{"compound": "Na₂Zn", "space_group": "I4/mcm, tetragonal", "method": "PBEsol", "bulk elastic modulus [GPa]": 18}
{"compound": "L12 Ni₃Si", "method": "PET-OMAD-S (machine-learned potential)", "bulk elastic modulus [GPa]": 239}
{"compound": "NaCl-type SnAs", "system": "at 4.5 GPa", "method": "r²SCAN", "electron-phonon resistivity at 300 K [micro-ohm cm]": 6.6, "observed": "SnAs (Fm-3m) at ambient pressure: resistivity 50 μΩ cm (298 K)"}
{"compound": "hcp Zn", "space_group": "P63/mmc", "method": "PET-MAD-S 1.6 (machine-learned potential)", "remark": "doubtful: it relaxed to a cell whose proportions differ from the given one's by over 8%", "cell volume per atom [Å³ per atom]": 15.1, "observed": "volume 15.21 Å³/atom (diffraction)"}